Compound; Space group; System; experiment; Method; Remark; Result
tetragonal LaO8ScTa2; I-4; -; -; DFT (PBE); doubtful: it includes the strain energy of another functional's geometry; ΔHf -3.1 eV per atom
trigonal Au3CoCu2Sn6; P-3m1; (10-10) slab, 7.2 Å thick layer; -; DFT (PBEsol); -; vacuum work function 4.3 eV
C15 V2Zr; Fd-3m; Zr-site W, sublattice concentration 1/8; -; r2SCAN meta-GGA; doubtful; average DOS within approximately ±0.4 eV of the Fermi level 1.585 states/eV per atom
rhombohedral C2NbV; R-3m; (10-10) slab, 5.3 Å thick layer; -; DFT (PBE); -; vacuum work function 4.2 eV
tetragonal HfRu2Sc; P4/mmm; (110) slab, 6.8 Å thick layer; -; DFT (PBE); -; theoretical band-gap energy 0.0 eV
monoclinic ordered Pt2Ge0.25Si0.75; P2/m; neutral vacancy on the Si sublattice (site 1 of 2), 24 atoms per supercell, pure elements as reference; -; DFT (PBEsol); -; E_f 3.0 eV
rhombohedral ordered ZnS0.6Se0.4; R3m; (11-20) slab, 5.9 Å thick layer; -; RPBE; doubtful: it includes the strain energy of another functional's geometry; E_surf 0.3 J/m²
alpha-cristobalite silica; P4_32_12; -; volume 14.36 Å³/atom (301 K, diffraction); PBE+D3; -; average volume per atom 13 Å³/atom